First-principles data

| Crystal | Symmetry | System | lab value | Method | Remark | Result |
|---|---|---|---|---|---|---|
| cubic Laves phase TaCr2 | - | +2.25% biaxial strain in the (111) plane | - | DFT-PBEsol | - | density of states within about 0.2 eV of the Fermi level 1.011 states/eV per atom; energy relative to the unstrained cell 14.75 meV/atom; mean in-plane stress, positive in tension 7.762 GPa |
| TiPt2Se4Te2 | P-3m1 | -1% uniaxial strain along [11-20] | - | DFT (LDA) | - | density of states within about 0.2 eV of the Fermi level 0.498 states/eV per atom; largest spin moment on one atom 0.000 μB |
| SrCu2GeSi | I4mm | on the lattice of SrAg2GeSi | - | DFT-r2SCAN | - | density of states within about 0.2 eV of the Fermi level 0.353 states/eV per atom; Drude plasma energy (mean over directions) 5.355 eV; Drude plasma energy (in the basal plane) 4.889 eV; Drude plasma energy (along c) 6.182 eV; resistivity times mean free path, ρλ (mean over directions) 14.01 10⁻¹⁶ Ω m²; resistivity times mean free path, ρλ (in the basal plane) 15.86 10⁻¹⁶ Ω m² |
| TiCoGe | P-62m | - | - | BEEF-vdW | doubtful: the average over energy may be far from the value at the Fermi level itself, and can even change the other way | density of states within about 0.2 eV of the Fermi level 0.799 states/eV per atom |
| TaNbPt2 | C2/m | +1.6% biaxial strain in the (001) plane | - | DFT-r2SCAN | - | density of states within about 0.2 eV of the Fermi level 0.802 states/eV per atom; energy relative to the unstrained cell 12.04 meV/atom; mean in-plane stress, positive in tension 7.130 GPa |
| LaZnSi | I-4m2 | on the lattice of LaAuSi | - | DFT-PBEsol | - | density of states within about 0.2 eV of the Fermi level 0.628 states/eV per atom; Drude plasma energy (mean over directions) 2.527 eV; Drude plasma energy (in the basal plane) 2.505 eV; Drude plasma energy (along c) 2.570 eV; resistivity times mean free path, ρλ (mean over directions) 23.21 10⁻¹⁶ Ω m²; resistivity times mean free path, ρλ (in the basal plane) 25.96 10⁻¹⁶ Ω m² |
| LaZnAl | C2/m | on the lattice of LaNiAl | - | DFT-HSE06 | doubtful: a control may not isolate what it is meant to, or may not be quite as described | density of states within about 0.2 eV of the Fermi level 0.299 states/eV per atom |
| ordered In1.5Al0.5NAs | Cm | - | - | DFT (LDA) | - | density of states within about 0.2 eV of the Fermi level 0.069 states/eV per atom |
| NbSnS2Se2 | P-6m2 | - | - | TPSS | - | density of states within about 0.2 eV of the Fermi level 0.595 states/eV per atom |
| ZrTiPd | P4/nmm | - | - | BLYP | - | density of states within about 0.2 eV of the Fermi level 0.987 states/eV per atom |
| Pb2Te3 | R-3m | - | - | PBEsol+SOC | - | density of states within about 0.2 eV of the Fermi level 0.783 states/eV per atom |
| Mg2PtSi2 | P4/mbm | - | - | DFT-r2SCAN | - | density of states within about 0.2 eV of the Fermi level 0.240 states/eV per atom |
| Ba2TaSnO6 | Fm-3m | - | - | r2SCAN+D3(BJ)-ATM | - | density of states within about 0.2 eV of the Fermi level 0.195 states/eV per atom |
| omega-phase Ti | - | - | - | rSCAN | doubtful: the average over energy may be far from the value at the Fermi level itself, and can even change the other way | density of states within about 0.2 eV of the Fermi level 0.838 states/eV per atom |
| LaYAg2 | Amm2 | - | - | r2SCAN+SOC | - | density of states within about 0.2 eV of the Fermi level 0.907 states/eV per atom; mean Fermi velocity 2.875 10⁵ m/s |
| VS2 | R-3m | +1.6% biaxial strain in the (0001) plane, other dimensions held | - | rVV10 | - | density of states within about 0.2 eV of the Fermi level 0.533 states/eV per atom; mean Fermi velocity 2.999 10⁵ m/s; spin polarisation near the Fermi level 2.12 %; largest spin moment on one atom 0.620 μB; energy relative to the unstrained cell 2.231 meV/atom; mean in-plane stress, positive in tension 1.718 GPa |
| Pd3PtGeSi3 | P4mm | - | - | AM05 | - | density of states within about 0.2 eV of the Fermi level 0.346 states/eV per atom |
| W2PtPd3 | Pmm2 | - | - | DFT-HSE06 | - | density of states within about 0.2 eV of the Fermi level 0.412 states/eV per atom |
| RuNiZn2 | P4/mmm | - | - | PBEsol+SOC | - | density of states within about 0.2 eV of the Fermi level 0.941 states/eV per atom |
| Ag2CuAl | Imm2 | - | - | rSCAN | - | density of states within about 0.2 eV of the Fermi level 0.265 states/eV per atom; mean Fermi velocity 10.87 10⁵ m/s |
| BaIr | P6_3/mmc | - | - | TM | - | density of states within about 0.2 eV of the Fermi level 0.467 states/eV per atom; mean Fermi velocity 6.525 10⁵ m/s |
| LaCo2Ga2 | I4/mmm | - | - | r2SCAN+rVV10 | - | density of states within about 0.2 eV of the Fermi level 0.470 states/eV per atom |
| Ti4Mo3Pt | Pmmm | - | - | DFT-r2SCAN | - | density of states within about 0.2 eV of the Fermi level 1.021 states/eV per atom |
| α-Ta | - | -1.5% biaxial strain in the (111) plane, other dimensions held | unstrained Ta (Im-3m): plasma energy = 7.2 eV (295 K, Drude fit), plasma energy = 6.2 eV | r2SCAN+SOC | - | density of states within about 0.2 eV of the Fermi level 1.278 states/eV per atom; mean Fermi velocity 6.093 10⁵ m/s; Drude plasma energy (mean over directions) 8.982 eV; Drude plasma energy (in the basal plane) 8.985 eV; Drude plasma energy (along c) 8.976 eV; resistivity times mean free path, ρλ (mean over directions) 4.228 10⁻¹⁶ Ω m² |
| CoPdNi4 | P3m1 | +2.4% uniaxial strain along [11-20] | - | r2SCAN+rVV10 | - | density of states within about 0.2 eV of the Fermi level 1.153 states/eV per atom; spin polarisation near the Fermi level -73.14 %; largest spin moment on one atom 2.030 μB |
| RbPI6 | C2/m | - | - | DFT-PBEsol | - | density of states within about 0.2 eV of the Fermi level 0.660 states/eV per atom |
| TiOsTl2 | F-43m | - | - | DFT-HSE06 | - | density of states within about 0.2 eV of the Fermi level 0.491 states/eV per atom; mean Fermi velocity 3.430 10⁵ m/s |
| VPt3Zn2 | P4/mmm | - | - | AM05 | - | density of states within about 0.2 eV of the Fermi level 0.508 states/eV per atom |
| Mg3ZnCd | Imm2 | at 0.5 GPa | - | DFT-HSE06 | - | density of states within about 0.2 eV of the Fermi level 0.263 states/eV per atom |
| TiO | P-6m2 | - | - | DFT-HSE06 | - | density of states within about 0.2 eV of the Fermi level 0.015 states/eV per atom |
| ordered Ta0.2Nb0.8 | I4/mmm | on the lattice of TaMo4 | - | rev-vdW-DF2 | - | density of states within about 0.2 eV of the Fermi level 1.318 states/eV per atom |
| VPd2Zn | P4/mmm | on the lattice of VPd2Au | - | DFT-r2SCAN | - | density of states within about 0.2 eV of the Fermi level 0.616 states/eV per atom; mean Fermi velocity 4.243 10⁵ m/s; Drude plasma energy (mean over directions) 4.740 eV; Drude plasma energy (in the basal plane) 4.697 eV; Drude plasma energy (along c) 4.824 eV; resistivity times mean free path, ρλ (mean over directions) 11.07 10⁻¹⁶ Ω m² |